At the DFT (PBEsol) level, gallium nitride ((11-20) plane strained biaxially by +3%) shows a cell volume per atom of 12 Å³ per atom. Measurements on unstrained GaN (P63mc) find a volume of 11.52 Å³/atom (diffraction).
According to DFT (PBE), Na2InCrO4 [C2/m, No. 12] (ε_biax = +1.5% in the (001) plane, all other strains zero) has a calculated electronic band gap of 1.2 eV.
According to DFT (r2SCAN), Cu2InGaTe4 [I-4] has a calculated electronic band gap of 0.6 eV. Experiment gives Cu2InGaTe4 (alloy, I-42d) a band gap of 1.27 eV (film, optical absorption).
At the PET-MAD-S 1.6+D3(BJ) (machine-learned potential) level, zirconium(IV) nitride [Fd-3m, No. 227] shows a cell volume per atom of 13 Å³ per atom. In the lab, Zr3N4 (I-43d) shows a volume of 10.94 Å³/atom (diffraction).
According to DFT (PBEsol), K2PbCuCl6 [Fm-3m, No. 225] (1.5 GPa) has a calculated electronic band gap of 0.0 eV.
According to DFT (PBEsol), zinc-blende ZnS ((110) plane strained biaxially by -0.75%) has a cell volume per atom of 19 Å³ per atom. As measured, unstrained ZnS (F-43m) has a volume of 19.09 Å³/atom (diffraction).
At the DFT (PBEsol) level, rock-salt silicon carbide shows a mean density of states in a window of roughly ±0.2 eV centred on EF of 0.142 states/eV per atom and a relative energy E_rel vs. the P63mc (form 1) polymorph of 660.7 meV atom⁻¹.
According to DFT (PBE), Li2TaSbO6 [R3, No. 146] has a density ρ of 6.384 g/cm^3, an average nearest-neighbour interatomic distance of 1.981 Å, an a of 5.188 Å, a lattice parameter c of 13.81 Å and an average distance from the Sb site to its 6 nearest neighbors of 2.006 Å.
According to PBE+U, Mg2VAs2O9 [I4cm, No. 108] has a magnetic moment per atom of 0.1 μ_B/atom.
At the DFT (PBEsol) level, LaRh2Ge2 [I4/mmm] shows a density ρ of 8.945 g/cm^3, an average nearest-neighbour interatomic distance of 2.606 Å, an a of 4.151 Å, a lattice parameter c of 10.56 Å and an average distance from the Rh site to its 4 nearest neighbors of 2.451 Å. Experimentally, it has a = 4.184, c = 10.541 Å (CeAl2Ga2 type).
According to PET-OMAD-S (machine-learned potential), Cd3B2Pb3C2 [P-6m2, No. 187] (remark: without LO-TO splitting) has an ω_max(Γ) of 491 1/cm.
According to DFT (PBE), MgZn2O3 [Cmc21] (+3% biaxial strain in the (001) plane) has an a of 3.396 Å, a lattice constant b of 17.55 Å, a lattice parameter c of 5.096 Å, a density ρ of 4.441 g/cm^3, an average nearest-neighbour interatomic distance of 2.019 Å and a shortest Mg–X distance (X in the first shell) of 2.012 Å.
According to DFT (PBEsol), beta-tin nitride (+2% [0001] uniaxial strain, lateral dimensions fixed) has an average nearest-neighbour interatomic distance of 2.041 Å, a shortest Sn–X distance (X in the first shell) of 2.031 Å and a longest Sn bond length in the first coordination shell of 2.068 Å.
At the revPBE level, Al2NP [R3m] shows a cell volume per atom of 16 Å³ per atom.
According to DFT (r2SCAN), Nb5As6 [P6_3/mcm, No. 193] has a mean density of states in a window of roughly ±0.4 eV centred on EF of 0.531 states/eV per atom.
At the DFT (PBE) level, TiCoSi [Pnma, No. 62] (+3% strain applied along the [010] axis) shows an a of 6.077 Å, a lattice constant b of 3.824 Å, a lattice parameter c of 6.827 Å, a density ρ of 5.647 g/cm^3, an average nearest-neighbour interatomic distance of 2.408 Å and a shortest Si–X distance (X in the first shell) of 2.298 Å. In experiments on TiCoSi (Pnma), a = 6.1 Å (powder, Guinier X-ray diffraction, on the paper's own axes).